{"compound": "Hf6TiMoC6N2", "space_group": "Imm2", "method": "r2SCAN meta-GGA", "formation energy [eV/atom]": -1.25}
{"compound": "Mg2NbPd3", "space_group": "P4/mmm, #123", "method": "r2SCAN meta-GGA", "formation energy [eV/atom]": -0.56}
{"compound": "CHfN2Zr2", "space_group": "I4/mmm, #139", "method": "PET-OMAD-S (machine-learned potential)", "formation energy [eV/atom]": -1.69}
{"compound": "Pd3PtNi4Ge2Ti2", "space_group": "I4mm", "method": "DFT-LDA", "remark": "doubtful: it includes the strain energy of another functional's geometry", "formation energy [eV/atom]": -0.40}
{"compound": "CoFeHf8Zn2", "space_group": "I4/mmm, #139", "method": "GAM", "formation energy [eV/atom]": -0.09}
{"compound": "calcium tungsten oxide", "space_group": "I41/a, #88", "method": "DFT (PBEsol)", "formation energy [eV/atom]": -2.70, "observed": "formation enthalpy -1645 kJ/mol (298 K, Barin's thermochemical tables)"}
{"compound": "CsTl2NbTe4", "space_group": "I-42m", "method": "DFT (PBEsol)", "formation energy [eV/atom]": -0.42}
{"compound": "Sn2HfSiO6", "space_group": "R3", "method": "r²SCAN+rVV10", "formation energy [eV/atom]": -2.49}
{"compound": "SSc3Se2", "space_group": "Immm, #71", "method": "DFT (PBEsol)", "formation energy [eV/atom]": -1.80}
{"compound": "Ga2HfZn2", "space_group": "Cmcm, #63", "method": "optPBE-vdW", "remark": "doubtful: it includes the strain energy of another functional's geometry", "formation energy [eV/atom]": -0.23}
{"compound": "α-SrSiO3", "space_group": "C2/c", "method": "GAM", "remark": "doubtful: it includes the strain energy of another functional's geometry", "formation energy [eV/atom]": -2.79, "observed": "formation enthalpy -390.6 kcal/mol"}
{"compound": "Ir5Ti", "space_group": "Cmmm, #65", "method": "DFT (PBEsol)", "formation energy [eV/atom]": -0.46}
{"compound": "As3F4PSr4", "space_group": "Cm, #8", "method": "PET-MAD-S 1.6 (machine-learned potential)", "formation energy [eV/atom]": -2.59}
{"compound": "BaAu2InSn", "space_group": "P4/nmm", "method": "r2SCAN meta-GGA", "formation energy [eV/atom]": -0.63}
{"compound": "PbMn2Cl6", "space_group": "P-31m", "method": "PET-OMat-S (machine-learned potential)", "formation energy [eV/atom]": -1.31}
{"compound": "ordered HfS0.5Te1.5", "space_group": "C2/m, #12", "method": "r²SCAN+D3(BJ)", "formation energy [eV/atom]": -1.19}